First-principles data

| Formula | Symmetry | System | Theory | Remark | Result | lab value |
|---|---|---|---|---|---|---|
| hexagonal AgAl | P-6m2 | 1/1 superlattice | DFT-HSE06 | - | cell volume per atom 17 Å^3/atom | AgAl (R-3m): volume = 17.18 Å³/atom (diffraction) |
| orthorhombic SnO | Pbcm | - | DD-RSH-CAM | - | calculated energy band gap 2.4 eV | SnO (P4/nmm): band gap = 0.7 eV |
| hexagonal TaB₂ | - | - | WC | - | calculated energy band gap 0.0 eV | band gap = 0 eV (metallic, no gap) |
| YZrCoNiAl | Pmm2 | 1 + 1 superlattice | DFT (LDA) | - | electronic DOS in a window of about ±0.4 eV centered on the Fermi energy 0.962 states/eV per atom | - |
| orthorhombic AlTi₂HfN | Cmcm | - | PBEsol+DMFT | - | calculated energy band gap 0.0 eV | - |
| orthorhombic NiCrW | Imma | - | DFT-PBEsol | - | cell volume per atom 12 Å^3/atom | - |
| ZrCuSiAs-type LaZnAsO | P4/nmm | - | DFT-PBEsol | - | formation energy -1.9 eV per atom | - |
| Zr8Rh2CuAg | Pmma | 2 + 2 superlattice | DFT-r2SCAN | - | electronic DOS in a window of about ±0.4 eV centered on the Fermi energy 0.615 states/eV per atom | - |
| trigonal Sr₃Pb₃N₂Bi₂ | P-3m1 | 2/2 superlattice | mTASK | doubtful: the gap is so narrow that the bands may be inverted | CBM effective mass 0.08 mₑ | - |
| SiGeS2Se2 | C2/m | 1 + 1 superlattice | r2SCAN+D3(BJ) | - | CBM effective mass 0.81 mₑ | - |
| rhombohedral TiSeS | R3m | 2/2 superlattice | r2SCAN+rVV10 | - | cell volume per atom 21 Å^3/atom | - |
| monoclinic Zr₄SeS | C2/m | - | DFT-HSE06 | - | electronic DOS in a window of about ±0.4 eV centered on the Fermi energy 0.394 states/eV per atom | - |